Computed values

* (011)-oriented LiCaLaWO6 surface (space group Pc): r²SCAN E_surf 0.8 J/m²
* Zn2Al2Se5 (space group C2): HSE06 computed direct band gap 2.95 eV
* (01-15)-oriented BaSr3Te2Se2 surface (space group R3m): r²SCAN E_surf 0.5 J/m²
* (201)-oriented Zn12As7Te2 surface (space group C2/m): r²SCAN work function 5.2 eV
* Sr2CaCrO6 (space group P21/c): r²SCAN+U ΔH_f -2.6 eV atom⁻¹
* tetragonal SrMoO4: r²SCAN ⟨γ⟩_Wulff 0.60 J/m², proportion of the equilibrium particle surface occupied by the dominant facet type 51 %, degree of flatness of the equilibrium particle shape 1.18, elongation of the Wulff shape 1, sphericity of the Wulff shape 0.93, formation energy of a 5 nm nanoparticle -2.701 eV atom⁻¹
* VO(SeO3)F (space group P2_1): r²SCAN+rVV10 ρ 3.87 g/cm³, energy relative to competing phases 43 meV atom⁻¹, atomisation energy per atom 4.66 eV atom⁻¹
* Ac3AsSe3 (space group R3c), neutral Se vacancy (VSe), under selenium-rich conditions: r²SCAN formation energy E_f 4.6 eV
* AlHfF7 (space group P2_1/c): r²SCAN net magnetization 0.0 μB/atom
* LiPbCu15Zn7Sn8S32 (space group P1): r²SCANh net magnetization 0.0 μB/atom
* (001)-oriented La6TeI10 surface (space group P-1): r²SCAN H2 adsorption energy ΔE_ads in the molecular state from r2SCAN -0.16 eV
* HgZn2Te3 (space group Imm2): r²SCAN+rVV10 bulk modulus K 49 GPa
* HgZn4BeTe6 (space group C222): G0W0 with spin-orbit coupling computed energy gap 2.0 eV
* (11-1)-oriented Zn26SnTe27 surface (space group Cm): r²SCAN+rVV10 E_surf 0.5 J/m²
* Rb2CuNbTe4 (space group C2): r²SCAN+rVV10 net magnetization 0.0 μB/atom
* K2Li3Ba2Al3As6 (space group P-4m2): HSE06 computed direct band gap 1.27 eV
* AcOBr (space group P4/nmm): r²SCAN+rVV10 mean atomic volume 23 Å³ per atom; vs experimental value: volume = 22.62 Å³/atom (diffraction)
* Na3Li2NbO4(O2) (space group C2/c), (10-2) slab: r²SCAN E_surf 0.6 J/m²
* α-CdSO4: r²SCAN+rVV10 ΔH_f -1.6 eV atom⁻¹; vs experimental value: formation enthalpy = -926.17 kJ/mol, or -1.5999 eV/atom (298 K)
* ordered GeSe0.75S0.25 (space group Pmn2_1): r²SCAN ΔH_f -0.2 eV atom⁻¹
* (10-13)-oriented La2NS surface (space group P6_3/mmc): r²SCAN E_surf 0.9 J/m²
* (11-20)-oriented LiFeIr3Al surface (space group P3m1): r²SCAN work function 4.7 eV
* K3PtO4 (space group Pnnm), (100) surface: r²SCAN (remark: perhaps lowered by a distortion) E_surf 0.2 J/m²
* Cu16SiB16S31 (space group P2): r²SCAN ΔH_f -0.4 eV atom⁻¹
* Li7Hf14N18 (space group C2/m): r²SCAN shear modulus μ 157 GPa, tensile modulus 375 GPa
* ThPtSn (space group F-43m), neutral Pt vacancy, Pt-rich: r²SCAN formation energy E_f 2.6 eV
* GdAl23GeSi5O48 (space group Pm): r²SCAN mean atomic volume 10 Å³ per atom
* FeNi2 (space group P-3m1): r²SCAN largest atom-resolved magnetic moment 2.90 μB, spontaneous magnetization 1.50 T, magnitude of the spin polarisation of the Fermi-level density of states 65 %, energy of the lowest non-ferromagnetic order relative to the ferromagnetic state 22 meV per magnetic atom; vs experimental value: FeNi2 (alloy, Fm-3m): saturation moment per atom = 1.444 μB (2 K, SQUID)
* Al13O20 (space group C2/m): r²SCAN ΔH_f -3.2 eV atom⁻¹
* BeSiAs2 (space group Pna2_1): HSE06 mean atomic volume 19 Å³ per atom
* Ti3Ga2N2 (space group P6_3/mmc): r²SCAN ΔH_f -1.3 eV atom⁻¹
* (110)-oriented CoO2 surface (space group I4_1/amd), on: cation: r²SCAN+U (remark: with the H2O and NH3 split) cation-site adsorption energy of H2O relative to that of NH3 0.05 eV